First-principles data

Crystal; Space group; Case; Method; Remark; Result; observed
Ga1 N2 Sc1; P-4m2, No. 115; -; GGA-PBEsol; -; energy of formation -1.1 eV/atom; -
cubic diamond (carbon); -; -0.8% biaxial strain in the (001) plane; GGA-PBEsol; -; "hole mass (harmonic mean over directions) 0.337 m_e; energy relative to the unstrained cell 3.614 meV/atom; mean in-plane stress, positive in tension -9.717 GPa"; C (diamond, Fd-3m): hole mass 1.1 m_e (single crystal, effective mass from Hall data, natural p-type, Hall measurements)
α-elemental boron; R-3m, No. 166; at 5 GPa; PBE+D3; -; volume 7 Å³/atom; B (R-3m) at ambient pressure: volume 7.32 Å³/atom (diffraction)
B2 MgAg; -; +3% biaxial strain in the (001) plane; r²SCAN; doubtful: the k-mesh, or the interpolation on it, may be too coarse; "lowest optical phonon at the zone centre (negative if imaginary) 190.5 cm⁻¹; resistivity from phonons at 300 K (in the basal plane) 4.178 μΩ cm; resistivity from phonons at 300 K (along c) 4.160 μΩ cm; electron-phonon coupling constant λ 0.260; electrons' mean free path at 300 K 23.57 nm"; unstrained MgAg (Pm-3m): resistivity 4.873 μΩ cm
Cs1 Te2 Y1; R-3m, No. 166; -; r²SCAN; -; mean electron mass 0.44 m_e; -
anatase (titania); -; +2% biaxial strain in the (001) plane; PET-OMat-S (machine-learned potential); -; volume 12 Å³/atom; unstrained TiO2 (I41/amd): volume 11.17 Å³/atom (diffraction)
rocksalt strontium monoselenide; -; -; GGA-PBE; -; "shear modulus (Hill average) 27.15 GPa; Young's modulus (Hill average) 66.79 GPa; elastic constant C11 93.14 GPa; elastic constant C12 15.32 GPa; elastic constant C44 21.26 GPa; Poisson's ratio (Hill average) 0.230"; -
AlB2-type MgB2; P6/mmm; -; PET-OMAD-S (machine-learned potential); -; volume 9 Å³/atom; volume 9.68 Å³/atom (diffraction)